Q: What does r²SCAN give for LuTiSi [P4/nmm]?
A: The volume is 19 Å³/atom.

Q: What does GGA-PBEsol give for HfNbC2 [P-6m2]?
A: The volume is 12 Å³/atom.

Q: What does PBE+D3(BJ) give for AlB2N3 [P63/mmc] (at p = 3 GPa)?
A: The volume is 10 Å³/atom.

Task: estimate the GGA-PBEsol result for EuGe2 [P-3m1].
Answer: volume 22 Å³/atom

Q: What does r²SCAN give for BaSbPO2 [P4/mmm]?
A: The volume is 18 Å³/atom.

Task: estimate the GGA-PBE result for ordered Ba0.5Sr0.5Zr0.5Ti0.5O3 [Pmm2].
Answer: volume 14 Å³/atom

In experiments on Ti (Im-3m), the volume is 17.68 Å³/atom (298 K, diffraction).
Q: What does CHGNet 0.3.0 (machine-learned potential) give for β-Ti?
A: The volume is 17 Å³/atom.

Q: What does GGA-PBE give for ordered Ge0.25Si0.75 [P3m1] (biaxially strained by +3% in the (0001) plane)?
A: The volume is 22 Å³/atom.

Task: estimate the GGA-PBE result for ordered Sc0.25In0.25Ga0.5N [Pm] (+1.5% [100] uniaxial strain).
Answer: volume 14 Å³/atom

Q: What does GGA-PBEsol give for gamma′-Fe3NiN?
A: The volume is 10 Å³/atom.

Task: estimate the GGA-PBEsol result for Mn3Ge [Pm-3m].
Answer: volume 12 Å³/atom

Task: estimate the PET-OMAD-S (machine-learned potential) result for NbCu [Pm-3m].
Answer: volume 15 Å³/atom

Q: What does SevenNet-0 (machine-learned potential) give for ε-FeSi (-0.8% [111] uniaxial strain)?
A: The volume is 11 Å³/atom.

Task: estimate the GGA-PBEsol result for YGa3 [P63/mmc].
Answer: volume 19 Å³/atom

Task: estimate the CHGNet 0.3.0 (machine-learned potential) result for Na3Ag2 [P4/mmm].
Answer: volume 26 Å³/atom

Task: estimate the CHGNet 0.3.0 (machine-learned potential) result for Hg2AsF [R3m] (at 3 GPa).
Answer: volume 19 Å³/atom

Task: estimate the WC result for BiSbSe3 [Cc].
Answer: volume 27 Å³/atom

Task: estimate the GGA-PBEsol result for ordered Co2Hf0.5Zr0.5Si2 [C2/m] (-2% [100] uniaxial strain).
Answer: volume 13 Å³/atom

Task: estimate the GGA-PBE result for ordered AlP0.25As0.75 [Amm2] (biaxially strained by -2.4% in the (001) plane).
Answer: volume 22 Å³/atom

Q: What does AM05 give for MgHgO2 [P3m1]?
A: The volume is 15 Å³/atom.

Q: What does GGA-PBE give for CuBiF4 [R-3m] (at p = 10 GPa)?
A: The volume is 13 Å³/atom.

Q: What does SCAN give for Al3P2As [P3m1] (biaxially strained by +2.4% in the (0001) plane)?
A: The volume is 22 Å³/atom.

Q: What does GGA-PBEsol give for Ti4Pt3NiGe4 [R3m] (biaxially strained by -1.5% in the (0001) plane)?
A: The volume is 16 Å³/atom.

Task: estimate the LDA result for ordered Ba0.5Ca0.5WO4 [I-4] (biaxially strained by -1.5% in the (001) plane).
Answer: volume 14 Å³/atom

Q: What does r2SCAN+rVV10 give for ThPdSn [F-43m]?
A: The volume is 26 Å³/atom.

Q: What does r²SCAN give for TaNbSe5 [Cmcm] (at 3 GPa)?
A: The volume is 37 Å³/atom.

Task: estimate the GGA-PBE result for 2H-AuAlO2 [P63/mmc].
Answer: volume 11 Å³/atom

Q: What does GGA-PBEsol give for RuPt [R-3m] (biaxially strained by +0.5% in the (0001) plane)?
A: The volume is 14 Å³/atom.

Q: What does PET-OMAD-S (machine-learned potential) give for IrCu3Al8 [C222] (biaxially strained by +1.5% in the (010) plane)?
A: The volume is 15 Å³/atom.

Q: What does PET-MAD-S 1.6 (machine-learned potential) give for Pd2AuIn [Fm-3m]?
A: The volume is 17 Å³/atom.

As measured, unstrained KMnF3 (Pm-3m) has a volume of 14.65 Å³/atom (293 K, diffraction).
Task: estimate the GGA-PBEsol result for cubic perovskite KMnF3 [Pm-3m] (-2% biaxial strain in the (001) plane).
Answer: volume 14 Å³/atom

Task: estimate the GGA-PBEsol result for CuY3S3TeSe [P-6].
Answer: volume 34 Å³/atom